compound	space group	case	method	remark	result	experimental value
Hf₃Mo₃C₂N₄	P3m1	ε_biax = +1.5% in the (112̄0) plane, all other strains zero	DFT (LDA)	-	DOS near EF (about ±0.4 eV) 0.416 states/eV per atom; average in-plane stress (tensile positive) 11.44 GPa	-
Mn5CuSe6	R-3	-	DFT (LDA)	not the ground state	DOS near EF (about ±0.4 eV) 0.650 states/eV per atom; DOS spin polarization near EF 0.54 %; highest spin moment of any atom 3.962 Bohr magnetons	-
HfTa₂N₃	P2/m	-	SCAN	-	DOS near EF (about ±0.4 eV) 0.343 states/eV per atom	-
NaSbSTe	Pmm2	-	DFT (r2SCAN)	-	DOS near EF (about ±0.4 eV) 0.175 states/eV per atom	-
ZrTi2N3	C2/m	C2/m order	DFT (LDA)	-	DOS near EF (about ±0.4 eV) 0.422 states/eV per atom	-
thiospinel NiCo₂S₄	-	-	WC	-	DOS near EF (about ±0.4 eV) 0.518 states/eV per atom	-
HfNb₂TiO₈	Cmm2	+3% uniaxial strain parallel to [001]	LAK	doubtful	DOS near EF (about ±0.4 eV) 0.573 states/eV per atom	-
TaNbMo₂Al₁₂	Pmmm	ε_biax = +3% in the (001) plane, all other strains zero	DFT (PBEsol)	-	DOS near EF (about ±0.4 eV) 0.420 states/eV per atom; E_strain 27.66 meV atom⁻¹; average in-plane stress (tensile positive) 9.142 GPa	-
TiTaC₂	P2/m	-	DFT (LDA)	-	DOS near EF (about ±0.4 eV) 0.282 states/eV per atom	-
shandite-type Co₃Sn₂S₂	-	non-spin-polarized	DFT (PBE)	-	DOS near EF (about ±0.4 eV) 0.572 states/eV per atom	-
Fe₂AlO₄ spinel	Fd3̄m	-	DFT (PBE)	-	DOS near EF (about ±0.4 eV) 0.427 states/eV per atom; DOS spin polarization near EF -80.28 %; highest spin moment of any atom 3.836 Bohr magnetons	-
lacunar spinel V₄GaS₈	F4̄3m	+1.2% uniaxial strain parallel to [001]	DFT (PBE)	doubtful: the average over energy may be far from the value at the Fermi level itself, and can even change the other way	DOS near EF (about ±0.4 eV) 0.406 states/eV per atom; DOS spin polarization near EF -27.86 %	-
Nb₂W₂S₃Se₅	P3m1	-	DFT (PBEsol)	-	DOS near EF (about ±0.4 eV) 0.370 states/eV per atom	-
Ag₁₂Sn₃Sb	Pmm2	+0.5% uniaxial strain parallel to [100]	DFT (PBEsol)	-	DOS near EF (about ±0.4 eV) 0.253 states/eV per atom; E_strain 0.137 meV atom⁻¹; axial stress under uniaxial loading (tensile positive) 0.422 GPa	-
CoNi₄Si₁₀	R3̄m	ε_biax = +2.4% in the (0001) plane, all other strains zero	DFT (LDA)	-	DOS near EF (about ±0.4 eV) 0.251 states/eV per atom; E_strain 17.39 meV atom⁻¹; average in-plane stress (tensile positive) 8.708 GPa	-
ScFeGe	P6̄2m	non-spin-polarized	DFT (LDA)	-	DOS near EF (about ±0.4 eV) 0.877 states/eV per atom	-
MgTc4O8	R-3m	on the lattice of MgMn4O8	DFT (PBEsol)	-	DOS near EF (about ±0.4 eV) 0.461 states/eV per atom	-
CuAl2-type CrSb₂	-	opposite spins on successive (100) layers	DFT (LDA)	-	DOS near EF (about ±0.4 eV) 0.801 states/eV per atom; highest spin moment of any atom 1.893 Bohr magnetons	CrSb2 (phase not stated): ordered moment = 1.94 μB (for Cr, 4 K, neutron diffraction)
ZrPt₆Si₆	P6/mmm	-	DFT (r2SCAN)	-	DOS near EF (about ±0.4 eV) 0.457 states/eV per atom	-
AuCuSn2	P-31m	-	DFT (PBEsol)	-	DOS near EF (about ±0.4 eV) 0.341 states/eV per atom	-
beta-Fe₂PO₅	-	+0.5% uniaxial strain parallel to [110]	DFT (r2SCAN)	-	DOS near EF (about ±0.4 eV) 0.138 states/eV per atom; highest spin moment of any atom 3.901 Bohr magnetons; E_strain 0.153 meV atom⁻¹; axial stress under uniaxial loading (tensile positive) 1.010 GPa	unstrained Fe2PO5 (Pnma): ordered moment = 4.22 μB (for Fe, the larger of two iron sites, at 12.1 K)
Co₆ZrSiGe₅	P6̄m2	-	rev-vdW-DF2	-	DOS near EF (about ±0.4 eV) 0.699 states/eV per atom	-
Ti₂PtNiSi₂	Pmn2₁	-1.5% (010) biaxial strain	DFT (PBEsol)	-	DOS near EF (about ±0.4 eV) 0.445 states/eV per atom; E_strain 7.493 meV atom⁻¹; average in-plane stress (tensile positive) -5.764 GPa	-
Mn₃NiCu₂Al₆	P2/m	-	DFT (LDA)	-	DOS near EF (about ±0.4 eV) 0.516 states/eV per atom; DOS spin polarization near EF -22.11 %; highest spin moment of any atom 2.033 Bohr magnetons	-